Simulation summary

GeSiCSn (No. 25), under an applied pressure of 4 GPa by PBE+D3 -> volume per atom 17.7 Å³ per atom
cubic calcium zirconium trioxide (No. 221), under an applied pressure of 3 GPa by PET-OMAD-S (machine-learned potential) -> volume per atom 13.5 Å³ per atom [measured: CaZrO3 (Pm-3m) at ambient pressure: volume = 12.99 Å³/atom (diffraction)]
TiTa2NbN4 (No. 160), under an applied pressure of 8 GPa by PET-MAD-S 1.6 (machine-learned potential) -> volume per atom 10.2 Å³ per atom
BST 50/50 (No. 38) by DFT (PBE) -> volume per atom 13.0 Å³ per atom
tantalum digermanide (No. 139) by DFT (PBE) -> volume per atom 16.5 Å³ per atom [measured: TaGe2 (P6222): volume = 15.79 Å³/atom (diffraction)]
MoFeP2 (No. 164) by MACE-MPA-0 (machine-learned potential) -> volume per atom 12.8 Å³ per atom
InAlPAs (No. 25) by DFT (PBE) -> volume per atom 24.8 Å³ per atom
Hf5SiN8 (No. 166), under an applied pressure of 10 GPa by DFT (PBEsol) -> volume per atom 11.7 Å³ per atom
SnSiC2 (P3m1) by DFT (PBEsol) -> volume per atom 13.9 Å³ per atom
TlSbPBr (No. 160) by DFT (PBEsol) -> volume per atom 27.5 Å³ per atom
Fe13Co3 (P4/mmm) by EAM (force field) -> volume per atom 11.6 Å³ per atom
BiPd (P63/mmc) by PW91 -> volume per atom 23.6 Å³ per atom [measured: volume = 22.04 Å³/atom (diffraction)]
LaZnPO (No. 129), (100) in-plane biaxial strain of +0.5% by DFT (PBE) -> volume per atom 18.5 Å³ per atom
ordered SnS0.5Se0.5 (No. 129) by SevenNet-l3i5 (machine-learned potential) -> volume per atom 26.4 Å³ per atom
mercury(II) sulfide (No. 152) by BLYP -> volume per atom 22.7 Å³ per atom [measured: volume = 23.55 Å³/atom (diffraction)]
hcp elemental lithium (No. 194) by PET-MAD-S 1.6 (machine-learned potential) -> volume per atom 21.1 Å³ per atom [measured: volume = 21.34 Å³/atom (78 K, diffraction)]
palladium (No. 139) by DFT (PBE) -> volume per atom 15.5 Å³ per atom [measured: Pd (Fm-3m): volume = 14.71 Å³/atom (diffraction)]
Ba2SnS4 (No. 40) by PET-MAD-S 1.6 (machine-learned potential) -> volume per atom 30.8 Å³ per atom [measured: Ba2SnS4 (Pna21): volume = 29.54 Å³/atom (diffraction)]
cesium sodium indium chloride (No. 123), under an applied pressure of 8 GPa by r2SCAN meta-GGA -> volume per atom 24.3 Å³ per atom
ZnSe (Fm-3m) by r2SCAN meta-GGA -> volume per atom 18.8 Å³ per atom [measured: ZnSe (F-43m): volume = 22.76 Å³/atom (diffraction)]
ordered Ga0.5Al0.5N (No. 6) by DFT-LDA -> volume per atom 10.7 Å³ per atom
CrMoN2 (Pmm2) by SevenNet-0 (machine-learned potential) -> volume per atom 9.4 Å³ per atom
AlB2P2Sb (No. 156), under an applied pressure of 5 GPa by PET-OMat-S+D3(BJ) (machine-learned potential) -> volume per atom 15.8 Å³ per atom
Ge5Si7 (No. 156) by PET-OMat-S (machine-learned potential) -> volume per atom 21.7 Å³ per atom